Calculated properties

[r²SCAN+D3] Cs2Hg3I8 (Cm): V/N = 45.6 Å3/atom; vs lab value: volume = 45.23 Å³/atom (294 K, diffraction)
[r²SCAN+rVV10] half-Heusler MnNiSb (F-43m): length of lattice vector a = 5.865 Å; vs lab value: a = 5.922 Å (C1_b)
[MS2] chalcopyrite CdSnAs2 (I-42d): compression modulus = 52 GPa
[DFT-r2SCAN] thallium (P63/mmc): cohesive energy (Ec) = 2.08 eV atom⁻¹; vs lab value: cohesive energy = 43 kcal/mol (hcp, heat of sublimation)
[LAK] cadmium telluride: second-order elastic constant C33 = 47.5 GPa, second-order elastic constant C44 = 17.7 GPa, second-order elastic constant C66 = 17.7 GPa; vs lab value: C44 = 19.9 GPa (cubic, single crystal)
[vdW-DF-cx] alpha-manganese arsenide: length of lattice vector a = 3.600 Å, cell length c = 5.326 Å; vs lab value: a = 3.71, c = 5.691 Å (NiAs type, 293 K)
[r²SCAN+U, Reuss's bound at 300 K] mcconnellite (cuprous chromite): compression modulus = 156 GPa; vs lab value: bulk modulus = 156.7 GPa (powder, high-pressure X-ray diffraction)
[r²SCAN, harmonic] alpha-magnesium (remark: without LO-TO splitting): highest phonon wavenumber at q = 0 (without LO–TO splitting) = 264 cm-1; vs lab value: highest zone-centre phonon = 7.23 THz (hcp, 290 K, Γ3+ mode, from force-constant fit to measured phonon data)
[SCAN] delafossite silver indium oxide (R-3m): heat of formation = -1.23 eV atom⁻¹
[r²SCAN+D3] scheelite-type calcium tungstate: length of lattice vector a = 5.221 Å, cell length c = 11.277 Å; vs lab value: a = 5.24, c = 11.35 Å (scheelite, powder, XRD)
[PBE+U] natalyite (NaVSi2O6): spin moment at the V site = 1.52 Bohr magnetons
[rVV10] cobalt diphosphide (P21/c): length of lattice vector a = 5.605 Å, lattice constant b = 5.606 Å, cell length c = 5.671 Å, ∠(a, c) = 114.04 degrees; vs lab value: a = 5.55, b = 5.54, c = 5.61 Å (powder, on the paper's own axes)